First-principles data

crystal & symmetry & system & method & remark & result & experiment \\
\hline
Ni3CoSi8 & P4/mmm & - & PBEsol & - & formation enthalpy -0.51 eV/atom & - \\
VInSe4 & P2_1/c & +0.5% uniaxial strain along [010] & PBEsol & - & total magnetic moment per atom 0.24 μ_B/atom & - \\
Pb2BiNbO6 & Pmm2 & - & revTPSS & doubtful: it includes the strain energy of another functional's geometry & formation enthalpy -1.58 eV/atom & - \\
Pd6PtFe & P4/mmm & - & PBEsol & - & total magnetic moment per atom 0.63 μ_B/atom & - \\
GeSSe & P3m1 & +1% uniaxial strain along [1-100] & PBE+D3(BJ) & without LO-TO splitting & top zone-centre optical mode 347 cm^-1 & - \\
ordered Mg0.25Zn0.75O & P3m1 & -0.75% biaxial strain in the (10-10) plane & vdW-DF-C09 & - & orientationally averaged effective hole mass (harmonic average) 0.819 m_e & - \\
GaFeMo & I4mm & - & PBEsol & doubtful & ρ 9.463 g/cm³; average nearest-neighbor distance 2.495 Å; unit-cell parameter a 2.836 Å; c 9.664 Å; average distance from the Ga site to its 13 nearest neighbors 2.702 Å & - \\
HfTeSe & P3m1 & - & WC & - & average DOS within approximately ±0.2 eV of the Fermi level 0.215 states/eV per atom; average band velocity magnitude at E_F 3.973 10⁵ m/s & - \\
AuCuSn2 & Imm2 & -1% uniaxial strain along [010] & MACE-MPA-0 (machine-learned potential) & - & atomic volume 21.6 Å^3/atom & - \\
Ni2BaAs2 & C2/m & - & MS2 & doubtful: it includes the strain energy of another functional's geometry & formation enthalpy -0.64 eV/atom & - \\
ordered GaP0.25As0.75 & Pm & at 0.5 GPa & PBEsol & - & atomic volume 21.8 Å^3/atom & - \\
PtCrTe4 & P2/m & at 8 GPa & rev-vdW-DF2 & - & maximum first-shell Cr–neighbour separation r_max 2.643 Å; volumetric change -10.56 % & - \\
AlFe2BiO6 & R3 & +1.2% shear strain between [1-100] and [0001] & PBE & - & maximum site-projected spin moment 3.710 Bohr magnetons; strain energy per atom 0.260 meV/atom; shear stress τ 0.629 GPa & - \\
In3Au3Hf2 & Amm2 & - & PBE & doubtful: it includes the strain energy of another functional's geometry & formation enthalpy -0.21 eV/atom & - \\
CuP2BiSe6 & P-31c & +1.5% uniaxial strain along [11-20] & PBE+D3(BJ) & - & atomic volume 23.9 Å^3/atom & unstrained CuP2BiSe6 (P-31c): volume 24.57 Å³/atom (293 K, diffraction) \\
Ni2PtFe & R-3m & - & WC & - & total magnetic moment per atom 1.05 μ_B/atom & - \\
FeRuBi2O6 & R3 & +1% biaxial strain in the (0001) plane & PET-OMat-S (machine-learned potential) & - & strain energy per atom 1.791 meV/atom; direction-averaged in-plane stress σ_ip (positive for tension) 2.162 GPa & - \\
ZrN & P63/mmc & - & PET-MAD-S 1.6 (machine-learned potential) & - & formation enthalpy -1.63 eV/atom & ZrN (Fm-3m): formation enthalpy -87 kcal/mol, or -1.89 eV/atom (298 K) \\
Ga7Te10 & R32 & -2.4% uniaxial strain along [1-100] & r2SCAN & - & atomic volume 32.1 Å^3/atom & unstrained Ga7Te10 (R32): volume 31.10 Å³/atom (diffraction) \\
Ga2CdPdNa & P4/nmm & - & PBEsol & - & ρ 6.147 g/cm³; average nearest-neighbor distance 2.672 Å; unit-cell parameter a 4.547 Å; c 9.963 Å; average distance from the Na site to its 17 nearest neighbors 3.403 Å & - \\
HfSnS3 & Pnma & -1% uniaxial strain along [010] & HSEsol & - & computed band gap 1.41 eV & - \\
trigonal Se & P3_221 & -1.5% uniaxial strain along [11-20] & r2SCAN+rVV10 & doubtful: it relaxed to a cell whose proportions differ from the given one's by over 8% & effective mass of electrons 0.20 m_e & - \\
Cu8NiSb3 & I-4m2 & -0.5% uniaxial strain along [001] & PBEsol & - & atomic volume 14.0 Å^3/atom & - \\
Co6NbGe6 & P6/mmm & - & MACE-MPA-0 (machine-learned potential) & - & min. optical phonon freq. at Γ (imag. as negative) -38.96 cm^-1 & - \\
ordered Hf0.5Ti0.5Si & P2_1/m & +1.6% biaxial strain in the (001) plane, other dimensions held & LDA & - & average DOS within approximately ±0.2 eV of the Fermi level 0.284 states/eV per atom & - \\
Pt2CaP2 & I4/mmm & - & r2SCAN & - & formation enthalpy -0.83 eV/atom & - \\
Ba2CsAsCl2 & P-6m2 & +2.25% uniaxial strain along [11-20], other dimensions held & MACE-MPA-0 (machine-learned potential) & - & min. optical phonon freq. at Γ (imag. as negative) 26.58 cm^-1 & - \\
NiRh2Lu2Ge5 & Ibam & - & PBE & - & atomic volume 17.3 Å^3/atom & - \\
Si5C3 & Pm & - & r2SCAN & - & average DOS within approximately ±0.2 eV of the Fermi level 0.231 states/eV per atom & - \\
FeBiO3 & R3m & at 16 GPa & PBEsol & - & atomic volume 10.5 Å^3/atom & FeBiO3 (R3c) at ambient pressure: volume 12.48 Å³/atom (diffraction) \\
Al4NiCo2Ir & P4/mmm & - & PBEsol & - & atomic volume 12.0 Å^3/atom & - \\
ordered In0.75Ga0.25P & R3m & - & PET-OMAD-S (machine-learned potential) & - & atomic volume 24.1 Å^3/atom & - \\